Experiment gives WO3 (P4/nmm) a volume of 13.83 Å³/atom (diffraction). According to MACE-MPA-0 (machine-learned potential), alpha-tungsten trioxide (No. 129) has a mean atomic volume of 14.5 Å3/atom.